First-principles data

Within GGA-PBEsol, InAl3Sb4 in I-42m is found to have a calculated band gap of 0.95 eV. B2PSb in R3m (+3% biaxial strain in the (11-20) plane) was studied in HSE06 hybrid DFT, where its calculated minimum direct band gap equals 1.812 eV. Cu2ZnSiS4 in Pc (+1.2% biaxial strain in the (100) plane) was studied in SCAN+rVV10, where its calculated minimum direct band gap equals 2.016 eV. As measured, unstrained Cu2ZnSiS4 (wurtz-stannite, Pmn21) has a smallest direct gap of 3.39 eV (single crystal, E perpendicular to c, extrapolated to 0 K, piezoreflectance). La3ZnAl3Si2 in P-62m was studied in TPSS (remark: doubtful: it includes the strain energy of another functional's geometry), where its formation energy from the elements equals -0.54 eV per atom. LaTlO3 in P63/mmc was studied in GGA-PBEsol, where its atomic volume equals 16.3 Å^3/atom. Within vdW-DF2, YTiRuAg in P4mm is found to have a formation energy from the elements of -0.37 eV per atom. GaIn2BAs4 in P3m1 was studied in r²SCAN-L, where its atomic volume equals 23.5 Å^3/atom. SrScNiAs2 in I-4m2 was studied in r2SCAN meta-GGA, where its density equals 5.228 g/cc, its average nearest-neighbour interatomic distance equals 2.720 Å, its length of lattice vector a equals 4.075 Å, its c lattice constant equals 13.05 Å and its average distance from the Sc site to its 4 nearest neighbors equals 2.563 Å. Within rev-vdW-DF2, Ta3N5 in Cmcm (remark: doubtful: it includes the strain energy of another functional's geometry) is found to have a formation energy from the elements of -1.18 eV per atom. Experimentally, it has a formation enthalpy of -849.8 kJ/mol (powder, high-temperature oxide melt drop solution calorimetry). Within PBEsol+SOC, Cu3Si in Pm-3m is found to have a near-Fermi-level density of states (DOS, window half-width ≈ 0.2 eV) of 0.291 states/eV per atom and a mean magnitude of the group velocity on the Fermi surface of 9.626 10⁵ m/s. CoPt7 in Fm-3m was studied in GGA-PBEsol (remark: doubtful), where its near-Fermi-level density of states (DOS, window half-width ≈ 0.2 eV) equals 1.446 states/eV per atom and its spin polarization around the Fermi energy equals -33.48 %. Within MACE-MPA-0 (machine-learned potential), CrRu3 in Pm-3m (remark: without LO-TO splitting) is found to have an ω_max(Γ) of 166 1/cm. Within r2SCAN meta-GGA, K2SnTaO6 in Fm-3m (remark: doubtful) is found to have an electrical resistivity at 300 K of 30.4 micro-ohm cm. AgBiO2 in R-3m was studied in r2SCAN meta-GGA, where its maximum zone-centre vibrational frequency of the computational cell equals 551.4 1/cm. MgCd4S5 in R3m was studied in HSE06 hybrid DFT, where its length of lattice vector a equals 4.132 Å, its c lattice constant equals 50.57 Å, its density equals 4.226 g/cc, its average nearest-neighbour interatomic distance equals 2.517 Å, its minimum first-shell distance around Cd equals 2.539 Å and its first-shell Cd bond distance (max.) equals 2.550 Å. Within HSE06 hybrid DFT, Rb3SbTe3 in R3m (on the lattice of Cs3SbTe3) is found to have a calculated minimum direct band gap of 1.995 eV. Within rVV10, TiGaSi in Cmcm (+0.8% strain applied along the [010] axis) is found to have a near-Fermi-level density of states (DOS, window half-width ≈ 0.2 eV) of 0.533 states/eV per atom. Within HSE06 hybrid DFT, CsKH2S2 in Pm (+2% biaxial strain in (100), no Poisson relaxation) is found to have a calculated band gap of 3.96 eV. Within DFT-LDA, SiC in P3m1 (+3% (11-20) biaxial strain) (remark: without LO-TO splitting) is found to have an ω_max(Γ) of 869 1/cm. In the lab, unstrained SiC (3-layer polytype, F-43m) shows a highest zone-centre phonon of 795 cm⁻¹ (Raman). Within GGA-PBEsol, ScMgPt2Al in I-4m2 is found to have a calculated band gap of 0.00 eV. LiAgCl2 in P-4m2 was studied in r2SCAN meta-GGA, where its atomic volume equals 23.2 Å^3/atom. thortveitite-type Sc2Ge2O7 in C2/m (-1.5% (100) biaxial strain) was studied in r2SCAN meta-GGA, where its mean high-frequency relative permittivity equals 3.587 and its orientationally averaged refractive index in the long-wavelength limit equals 1.894. Experiment gives unstrained Sc2Ge2O7 (C2/m) a refractive index of 1.847. Ti2MoGa in P4/mmm was studied in r2SCAN meta-GGA, where its near-Fermi-level density of states (DOS, window half-width ≈ 0.2 eV) equals 0.608 states/eV per atom, its mean magnitude of the group velocity on the Fermi surface equals 3.849 10⁵ m/s, its isotropic shear modulus μ (Hill approximation) equals 60.83 GPa, its VRH Young's modulus equals 160.9 GPa, its second-order elastic constant C11 equals 244.7 GPa and its second-order elastic constant C12 equals 118.5 GPa. InAl2GaTeSe3 in Cm was studied in DD-r²SCANH, where its calculated band gap equals 2.10 eV.